1. ScNi2Ga (P6_3/mmc, hexagonal): r²SCAN V/N 14.3 A^3/atom [experimental value: ScNi2Ga (Fm-3m): volume 13.67 Å³/atom (diffraction)]
2. SrYCoO4 (C2, monoclinic): r²SCAN+U V/N 11.9 A^3/atom
3. NdNiGe2 (Cmcm, orthorhombic): r²SCAN V/N 18.5 A^3/atom
4. La3IrSe2 (Fddd, orthorhombic): r²SCAN+rVV10 V/N 28.1 A^3/atom
5. RbAgBe2F6 (C2/c): r²SCAN V/N 13.5 A^3/atom
6. Mg2Rh2Zn (P4/mbm, tetragonal): r²SCAN V/N 16.0 A^3/atom
7. Rb2Mo(IO3)6 (R-3): r²SCAN V/N 16.3 A^3/atom [experimental value: volume 15.86 Å³/atom (diffraction)]
8. Sc5Ga4 (C2/m, monoclinic): r²SCAN V/N 20.4 A^3/atom
9. Ag3ReBr7 (Cm, monoclinic): r²SCAN+rVV10 V/N 28.3 A^3/atom
10. HoPdAs (Pnma, orthorhombic): r²SCAN V/N 18.9 A^3/atom
11. PuCl4F (I4/m, tetragonal): r²SCAN+rVV10 V/N 26.7 A^3/atom
12. BaSnF6 (Fm-3m): r²SCAN V/N 23.7 A^3/atom
13. ordered AgGa0.5Al1.5 (P2_1/m, monoclinic): r²SCAN V/N 18.0 A^3/atom
14. CsEuBrCl2 (P4/mbm, tetragonal): r²SCAN+rVV10 V/N 35.2 A^3/atom
15. Ba2(O2)F2 (P21/c): r²SCAN V/N 18.8 A^3/atom
16. Ba3Mg2 (P4/mmm, tetragonal): r²SCAN V/N 47.2 A^3/atom
17. Rb2GeBr2F4 (I4/mmm, tetragonal): r²SCAN+rVV10 V/N 24.1 A^3/atom
18. Pr2Cr3Co14 (R-3m): r²SCAN V/N 13.5 A^3/atom
19. Tl2VF6 (Immm): r²SCAN+U V/N 17.2 A^3/atom
20. Li3Ce2PaS6 (C2/m, monoclinic): r²SCAN V/N 22.1 A^3/atom
21. Rb6Au2O (P21/c): r²SCAN V/N 42.8 A^3/atom
22. ScNbGaC (P-6m2): r²SCAN V/N 15.4 A^3/atom
23. Hf4Ru5Ga (P4/mmm, tetragonal): r²SCAN V/N 16.2 A^3/atom
24. Mg3Ti3In2 (Pm, monoclinic): r²SCAN V/N 19.7 A^3/atom